BaLu2CuO5 (Pnma): calculated and measured properties

Volume
- lab: 13.18 Å³/atom (diffraction)
- calculated, DFT (r2SCAN): 13.12 Å³/atom
- calculated, r²SCAN+U: 13.14 Å³/atom